Simulation summary

HSE06@PBE predicts that Ba₂LaNbO₆ (No. 12) (uniaxially strained by +3% along [001]) has a calculated minimum direct band gap of 4.997 eV.
HSE06@PBE predicts that ZrHfO4 (I-4m2) (+3% biaxial strain in the (001) plane, other dimensions held) has a calculated minimum direct band gap of 6.021 eV.
DFT-LDA gives a freestanding sheet of BiGeSbTe₄ a calculated minimum direct band gap of 0.563 eV.
GGA-PBE predicts that Br₃CsCu₂ (No. 63) ((001)-plane biaxial strain: -3.6%) has a calculated minimum direct band gap of 1.693 eV. Measurements on unstrained Br3CsCu2 (Cmcm) find an optical gap of 3.89 eV (powder, photoluminescence excitation peak at room temperature).
GGA-PBEsol gives CuAu-ordered Ga₀.₅Al₀.₅N (-1.5% (110) biaxial strain, out-of-plane dimension fixed) a calculated minimum direct band gap of 2.886 eV.
DFT-LDA predicts that C₆GeSi₅ (No. 157) ((101̄0)-plane biaxial strain: -0.5%) has a calculated minimum direct band gap of 2.256 eV.
GGA-PBE gives Pb6SSe5 (C2/m) (at 2 GPa) a calculated minimum direct band gap of 0.326 eV.
HSE predicts that AlGaInO₆Sc (No. 146) (uniaxially strained by +0.75% along [0001]) has a calculated minimum direct band gap of 5.057 eV.
HSE06@PBE predicts that HfO₄Sn (No. 123) has a calculated minimum direct band gap of 2.510 eV.
vdW-DF-C09 predicts that CaO₄Sn₂Zn (No. 107) ((001)-plane biaxial strain: -1%) has a calculated minimum direct band gap of 1.734 eV.
HSE03 gives As₂Mg₄O₉ (No. 147) (at p = 2 GPa) a calculated minimum direct band gap of 2.807 eV.
GW (G₀W₀@PBE) predicts that ordered Mg₀.₅Zn₀.₅H₂O₂ (No. 10) has a calculated minimum direct band gap of 5.743 eV.